With r²SCAN, we obtain for ErNiGa₄ (space group Cmcm, orthorhombic) (remark: 4f moments left out) a net spin moment of 0.0 μ_B/atom.
Calculations on ReTe₂ (space group P1̄, triclinic) with AMSET without the carriers' screening of phonons (r²SCAN's bands fitted to HSE06's, with spin-orbit coupling) yield a μp at 600 K from AMSET of 41 cm² V⁻¹ s⁻¹, a thermoelectric power from AMSET for 10¹⁹ holes/cm³ at 600 K of 444 μV/K, a hole mobility μh at 600 K along the second-highest-mobility axis (AMSET) of 38 cm² V⁻¹ s⁻¹, an inverse hole lifetime due to polar phonons in the impurity-free crystal at 600 K of 33.2 per ps, a relative contribution of polar optical phonons to hole scattering in the pure crystal at 600 K of 62 % and an AMSET peak σS² along the most favorable axis divided by σS² along the least favorable axis at equal p-type doping and 600 K of 1.9.
Calculations on AgZn2GaSe4 (space group I-42m) with a model fitted to full electron-phonon transport (PBEsol, on bands fitted to HSE06's) yield an optimized power factor S²σ for electron doping (directional mean, model calibrated on full matrix elements) of 7.0 μW/(cm K²).
In the lab, ZnAs2 (P21/c) shows a density of 4.94 g/cm³ (monoclinic). With r²SCAN, we obtain for ZnAs₂ (space group P2₁/c, monoclinic) a theoretical density of 5.12 g/cm^3, an E_hull (compound itself excluded from the hull) of -91 meV/atom and a cohesive energy per atom of 2.63 eV per atom.
Calculations on YMoN₃ (space group Pna2₁, orthorhombic) with r²SCAN+rVV10 yield a m*_DOS,e of 1.68 m0, a hole DOS mass of 3.96 m0, a minimum energy separation to the next conduction band for states near the CBM of 0.00 eV, an electron effective mass in the lightest direction of 0.64 m0, a m*e along the heaviest axis of 1.76 m0 and an energy separation between the CBM and the opposite-spin conduction band edge of 0.00 eV.
With HSE, we obtain for Sc₂In₄O₉ (space group P3̄c1, trigonal) a calculated electronic band gap of 4.1 eV.
With r²SCAN, we obtain for SrCoF₅ (space group P2₁/c, monoclinic) a net spin moment of 0.0 μ_B/atom.
With r²SCAN+rVV10, we obtain for YSb₃Se₆ (space group P2₁/m, monoclinic) a formation enthalpy of -0.8 eV per atom.
With r²SCAN+rVV10, we obtain for α-CaAlF5 (space group C2/c) a highest AO figure of merit for longitudinal acoustic waves of 0.29 10⁻¹⁵ s³/kg, a highest value of the Brillouin figure n⁷p²/(ρv) of 20.8 10⁻⁹ m² s/kg, a pressure dependence of the mean index of refraction d⟨n⟩/dP of 2.10 10⁻³ per GPa and a maximum stress-optic constant C of 6.11 per TPa.
With an independent-particle absorption spectrum (r²SCAN, shifted to r²SCAN+rVV10's gap), we obtain for TlIn₅Se₇ (space group P2₁/m, monoclinic) a calculated absorption onset relative to the band gap of 0.61 eV.
Calculations on inverse spinel Zn₂SnO₄ (space group Imma, orthorhombic) with DD-r²SCANH with spin-orbit coupling yield a DD-r²SCANH direct–fundamental gap difference Eg,dir − Eg of 0.00 eV.
Calculations on ordered ZrGe₀.₂₅Si₀.₇₅ (space group P2₁/m, monoclinic) with r²SCAN yield a calculated electronic band gap of 0.0 eV.
With r²SCAN+rVV10, we obtain for ScRhTe (space group F4̄3m, cubic) a phononic thermal conductivity κph parallel to the crystallographic a axis at room temperature from the BTE at the r2SCAN level of 14.41 W/(m K), a phonon thermal conductivity along b at room temperature from r²SCAN Boltzmann transport calculations of 14.41 W/(m K), a lattice thermal conductivity along the c axis at room temperature (BTE, r2SCAN) of 14.41 W/(m K), a phonon mean-free-path at a normalised accumulated thermal conductivity of 0.5 at room temperature (Peierls–Boltzmann equation, r²SCAN) of 53.1 nm, an average LTC at room temperature excluding isotope scattering, from r2SCAN Boltzmann transport calculations of 14.71 W/(m K) and a four-phonon scattering fraction for heat-carrying modes at room temperature from the Boltzmann transport equation with r2SCAN of 5.0 %.
Experimentally, MgH2 (P42/mnm) has a volume of 10.27 Å³/atom (diffraction). Calculations on γ-MgH₂ with r²SCAN yield an atomic volume of 10 Å3/atom.
With r²SCAN+rVV10, we obtain for Ir₇Pt (space group Fm3̄m, cubic) a formation enthalpy of 0.1 eV per atom.
Calculations on Sc₄Bi₃Se (space group Cmmm, orthorhombic) with r²SCAN+rVV10 yield a formation enthalpy of -1.1 eV per atom.
With derived from AMSET without the carriers' screening of phonons (r²SCAN's bands fitted to HSE06's, with spin-orbit coupling), and from the phonons' Boltzmann equation (r²SCAN+rVV10), we obtain for PbSiO₃ (space group R3̄, rhombohedral) a figure of merit zT at 900 K and optimal hole doping, with κl scaled from its 300 K value of 0.0496.
Calculations on K₃Pd₂O₄ (space group Cmcm, orthorhombic) with r²SCAN yield an incompressibility of 43 GPa.
With r²SCAN+U, at 300 K with vibrations, we obtain for Ni2GeO4 (space group Fd-3m) a V(300 K) from r2SCAN+U including phonons of 10.09 Å3/atom.
With r²SCAN, we obtain for Fe8Al2Si (space group C2/m) a shear elastic modulus of 54 GPa and an E of 146 GPa.
With r²SCAN+rVV10, we obtain for YGaTe₂ (space group P2₁/m, monoclinic) an incompressibility of 56 GPa.
With Boltzmann equation in r²SCAN+rVV10, we obtain for chalcopyrite MgSnP₂ a Wigner coherence term as a fraction of the total lattice thermal conductivity at room temperature (r2SCAN, Boltzmann transport) of 0.71 %, a ratio of the largest to the smallest principal lattice thermal conductivity at room temperature in r2SCAN with van der Waals interactions of 1.13, a smallest principal value of the lattice thermal conductivity tensor at room temperature from r²SCAN with van der Waals interactions of 17.92 W/(m K), a mean fractional phonon linewidth ⟨Γ/ω⟩ at room temperature from vdW-corrected r²SCAN of 0.8 % and an average lattice thermal conductivity at room temperature from the Boltzmann transport equation with r2SCAN of 18.70 W/(m K).
With rev-vdW-DF2, we obtain for Ta5Se2 (space group I4/mmm) a calculated electronic band gap of 0.0 eV.
With r²SCAN, we obtain for Sr₂SiO₃Cl₂ (space group I4/m, tetragonal) a phononic thermal conductivity κph parallel to the crystallographic a axis at room temperature from the BTE at the r2SCAN level of 0.95 W/(m K), a phonon thermal conductivity along b at room temperature from r²SCAN Boltzmann transport calculations of 0.95 W/(m K), a lattice thermal conductivity along the c axis at room temperature (BTE, r2SCAN) of 1.08 W/(m K), a phonon mean-free-path at a normalised accumulated thermal conductivity of 0.5 at room temperature (Peierls–Boltzmann equation, r²SCAN) of 10.5 nm, an average LTC at room temperature excluding isotope scattering, from r2SCAN Boltzmann transport calculations of 1.00 W/(m K) and a four-phonon scattering fraction for heat-carrying modes at room temperature from the Boltzmann transport equation with r2SCAN of 16.1 %.
When CaTe (B1, Fm-3m) is measured, the density is 4.33 g/cm³. When CaTe (Fm-3m) is measured, the optical gap is 4.1 eV. With PBE0, we obtain for CsCl-type CaTe a calculated lowest direct bandgap of 1.03 eV, a calculated band-gap energy (incl. SOC) of 1.03 eV, a theoretical density of 4.63 g/cm^3 and an E_hull (compound itself excluded from the hull) of 344 meV/atom.
Calculations on CaY₂O₂ (space group I4/mmm, tetragonal) with r²SCAN yield a r2SCAN electron-phonon resistivity at room temperature in the lowest-resistivity direction, including any SOC correction of 11.71 μΩ·cm.
When VB (Cmcm) is measured, the volume is 9.43 Å³/atom (diffraction). With r²SCAN, we obtain for CrB-type VB (space group Cmcm, orthorhombic) an atomic volume of 9 Å3/atom.
With r²SCAN, we obtain for Ti3Pd2 (space group P4/mmm) a spin polarization P of the electric current (P < 0 for minority spin) of 10 %, a minimum plasma frequency over all directions of 2.74 eV, a maximum plasma frequency over all directions of 3.72 eV, a resistivity–mean free path product of 13.7 10⁻¹⁶ Ω m², a ρ × λ (best axis) of 11.6 10⁻¹⁶ Ω m² and a resistivity × electron MFP, worst axis of 21.4 10⁻¹⁶ Ω m².
As measured, Hg0.5Cd0.5O (C2/m) has a volume of 15.04 Å³/atom (diffraction). Calculations on ordered Hg₀.₅Cd₀.₅O (space group C2/m, monoclinic) with r²SCANh yield an atomic volume of 16 Å3/atom.
Calculations on MgIn₂Te₄ (space group I4̄, tetragonal) with full matrix elements in PBEsol, on HSE06's bands yield a μh from full matrix elements of 81 cm² V⁻¹ s⁻¹.
With Meep, on r²SCAN, we obtain for ZrFe3Ge2 (space group P63/mmc) a 365 nm extinction ratio as a wire-grid polarizer of 25.4 dB and a wire-grid transmittance T at λ = 365 nm of 65 %.
With Meep, on r²SCAN, we obtain for ThAl₃ (space group P6₃/mmc, hexagonal) an image contrast of the mask's dense lines of 91.0 % and a reticle-induced offset in best focus between two pitches of 12.6 nm.